With DFT (r2SCAN), we obtain for CaFeRhAs$_2$ [I-4m2] a formation enthalpy of -0.68 eV atom⁻¹. With DFT (r2SCAN), we obtain for RbTaO$_3$ [P4mm] a volume of 16.2 Å^3/atom. Measurements on RbTaO3 (C2/m) find a volume of 16.53 Å³/atom (diffraction). Calculations on TiTaAl$_6$ [P4/mmm] with DFT-PBE yield a volume of 15.9 Å^3/atom. Calculations on Tl2HfO3 [Pnma] with DFT (r2SCAN) yield a theoretical E$_{gap}$ of 2.18 eV. Calculations on RbAlSi$_3$O$_8$ [P1] with the learned potential PET-MAD, at its own relaxed structure and not DFT's yield a MLIP-relaxed volume of 16.39 Å^3/atom, a ML-potential energy of formation for structures optimised with the same potential of -3.020 eV atom⁻¹ and an energy relative to competing phases from a machine-learning potential at its own optimized geometries of 29 meV per atom. Calculations on Mn$_2$TlAsTe [Cmcm] with r2SCAN+rVV10 yield a magnetic moment of 0.00 μB/atom. Calculations on GdCoSi$_2$ [Cmcm] with DFT (r2SCAN) yield a shear modulus of 67 GPa and a Young's modulus (Y) of 172 GPa. Calculations on FeO(OH) [I4$_1$md] with DFT (r2SCAN) yield a formation enthalpy of -1.34 eV atom⁻¹. In experiments on FeO(OH) (goethite (α), Pnma), the formation enthalpy is -1.449 eV/atom (298 K). With DFT (r2SCAN), we obtain for CsSc(CO$_3$)$_2$ [R-3m] a compression modulus of 49 GPa. With DFT-PBE, we obtain for YZnF$_5$ [I-4m2] a formation enthalpy of -3.29 eV atom⁻¹. Calculations on monoclinic K2CoFeTe3 [Cm, No. 8] with hybrid DFT (HSE06) yield a theoretical direct band gap of 1.15 eV. Calculations on Ba$_2$LaAs$_2$ [R-3m] with r2SCAN+rVV10 yield a formation enthalpy of -1.35 eV atom⁻¹. With r2SCAN+U, we obtain for Ba2Ni3F12 [P-1] a formation enthalpy of -2.83 eV atom⁻¹. With r2SCAN+rVV10, we obtain for Rb$_3$LaSb$_2$ [Ibam] a magnetic moment of 0.00 μB/atom. With DFT (r2SCAN), we obtain for Cu2MnSiTe4 [Pmn21] a ρ$_{calc}$ of 5.48 g/cc, an energy above the lowest-energy combination of other phases of 17 meV per atom and a cohesive energy of 3.32 eV atom⁻¹. Calculations on KCuP$_2$S$_6$ [P1] with DFT (r2SCAN) yield a ρ$_{calc}$ of 2.66 g/cc, an energy above the lowest-energy combination of other phases of 17 meV per atom and a cohesive energy of 3.46 eV atom⁻¹. With hybrid DFT (HSE06), we obtain for Ag2Be3Te4 [P-4m2] a theoretical direct band gap of 1.80 eV. With r2SCAN+rVV10, we obtain for Cs2HgPdCl6 [I4/mmm] a volume of 28.9 Å^3/atom. As measured, Cs2HgPdCl6 (I4/mmm) has a volume of 30.03 Å³/atom (diffraction). With DFT (r2SCAN), we obtain for InOF [Fddd] a ρ$_{calc}$ of 6.57 g/cc and a cohesive energy of 4.34 eV atom⁻¹. Measurements on it find a density of 6.6 g/cm³. Calculations on LiZnSb [F-43m] with DFT-PBE yield a volume of 21.9 Å^3/atom. With r2SCAN+rVV10, we obtain for TlFeSe$_2$ [C2/m] a volume of 25.9 Å^3/atom. When it is measured, the volume is 25.75 Å³/atom (diffraction). Calculations on Li3TaO4 [Pmn21] with hybrid DFT (HSE06) yield a formation enthalpy of -2.55 eV atom⁻¹. With DFT (r2SCAN), we obtain for Na$_4$GeO$_4$ [P-42$_1$c] a volume of 12.8 Å^3/atom. With DFT (r2SCAN), we obtain for SrMg$_2$Sb$_2$ [P-3m1] a theoretical E$_{gap}$ of 1.35 eV. With DFT-PBE, we obtain for MnFeP$_4$ [P2$_1$2$_1$2] a ρ$_{calc}$ of 5.00 g/cc, a cohesive energy of 4.30 eV atom⁻¹ and a DOS(E$_F$) of 0.21 per eV per atom. Calculations on Na$_3$MgO(PO$_4$) [Pna2$_1$] with DFT (r2SCAN) yield a magnetic moment of 0.00 μB/atom. Calculations on Cs$_3$Ca$_2$MgBi$_3$ [Pmmn] with r2SCAN+rVV10 yield a ρ$_{calc}$ of 4.96 g/cc, an energy above the lowest-energy combination of other phases of 3 meV per atom and a cohesive energy of 2.63 eV atom⁻¹. Calculations on KLaP$_2$Se$_6$ [P2$_1$] with hybrid DFT (HSE06) yield a theoretical E$_{gap}$ of 2.84 eV. Calculations on NaNiWCl$_6$ [P222$_1$] with r2SCAN+U+rVV10 yield a magnetic moment of 0.00 μB/atom. Calculations on TlAg$_3$Te$_2$ [C2/m] with hybrid DFT (HSE06) yield a theoretical direct band gap of 1.04 eV. Calculations on Cu$_2$TcO$_4$Cl$_3$ [C2] with DFT (r2SCAN) yield a ρ$_{calc}$ of 3.03 g/cc, an energy above the lowest-energy combination of other phases of 72 meV per atom and a cohesive energy of 3.93 eV atom⁻¹. With hybrid DFT (HSE06), we obtain for FeF$_2$ [C2/m] a theoretical E$_{gap}$ of 3.48 eV.